Computed values

Compound  Symmetry  Case  Theory  Remark  Result  measured
AgTcO4  I41/a  (001) surface, 11.1 Å film  GGA-PBE  doubtful: it includes the strain energy of another functional's geometry  surface energy σ -0.03 J/m2  -
Ga4SeS5  P1  -  GGA-PBE  -  electron band mass 0.22 m_0  -
Hf3Zr2N5  Immm  -  PET-MAD-S 1.6 (machine-learned potential)  -  formation enthalpy -1.94 eV atom⁻¹  -
NbWC  P3m1  -  GGA-PBEsol  -  lowest ω_opt(Γ) (< 0 if imaginary) 167.7 cm⁻¹  -
Al2Cu  -  (100) film, about 13 Å thick, with Ru for the outermost Cu  GGA-PBE  -  spin polarization P close to the Fermi level -16.01 %; largest on-site spin moment 0.395 μ_B  -
TaNi2  I4/mmm  (110) surface, 11.2 Å thick  GGA-PBEsol  -  WF 4.84 eV  -
Pb6S3SeTe2  P2/m  (110) surface, 11.5 Å thick  LDA  -  EA 4.33 eV  -
CoAg  R-3m  (10-10) surface, 3.9 Å thick  GGA-PBEsol  -  WF 4.68 eV  -
WMoSi4  C2/m  (100) surface, 15.7 Å film  GGA-PBEsol  -  WF 4.53 eV  -
AlSb  F-43m  (110) surface, 4.4 Å thick  HSE06@PBE  -  EA 3.50 eV  electron affinity 3.6 eV ((110) face, photoelectric threshold minus the band gap)
Pb2CGe  R3m  (11-20) surface, 6.2 Å thick  GGA-PBE  -  DOS near EF (about ±0.2 eV) 0.365 states/eV per atom  -
MgSn5O6  Pmm2  -  HSE06@PBE  -  theoretical Eg^dir 2.162 eV  -
Ga2PAs  P3m1  (11-20) surface, 7.8 Å film  HSE06@PBE  -  theoretical Eg^dir 2.445 eV  GaP0.5As0.5 (alloy, F-43m): smallest direct gap 2.04 eV (polycrystal, 1e+17 carriers per cm³, 300 K, electroreflectance)
MgAl2  Cmmm  -  r²SCAN  -  DOS near EF (about ±0.2 eV) 0.369 states/eV per atom  -
Sc3TiN4  Pm-3m  -  GGA-PBEsol  -  lattice parameter a 4.392 angstrom  -
β-GaSe  -  substitutional As impurity at the Se site (AsSe), 1 in every 16 substituted  PBE+D3(BJ)  -  lattice parameter a 3.795 angstrom; cell length c 15.62 angstrom; average distance from the dopant site to its 3 nearest neighbors 2.415 angstrom; relative variation of the volume per atom -0.948 %  -
InGa2P3  Imm2  (010) surface, 5.9 Å thick  HSE06@PBE  -  theoretical bandgap energy 0.81 eV  -
Ti2ZrN3  I4/mmm  substitutional Sn impurity at the Ti site (SnTi), 1 in every 10 substituted  LDA  doubtful: it includes the strain energy of another functional's geometry  energy of substitution 6.66 eV  -
ZrTi3O8  Cmmm  (100) surface, 9.9 Å thick  r2SCAN+rVV10  -  IP 7.66 eV  -
ScNbO4  Pmc2_1  substitutional Ta impurity at the Nb site (TaNb), 1 in every 4 substituted  PET-OMat-S (machine-learned potential)  -  energy of substitution -1.04 eV  -
AlCu  R-3m  (10-10) surface, 6.3 Å thick  EAM (force field)  -  surface energy σ 1.39 J/m2  -
Ba2HfZrO6  P4/mmm  -  GGA-PBEsol  doubtful  harmonic mean of the directional hole effective masses 1.208 m_0  -
Co3Pd  Imm2  (100) surface, 5.1 Å thick  GGA-PBE  -  net spin moment 1.47 μB/atom  -
Ag2S  Pn-3m  -  GGA-PBEsol  -  average volume per atom 25.2 Å3/atom  Ag2S (P21/c): volume 18.95 Å³/atom (diffraction)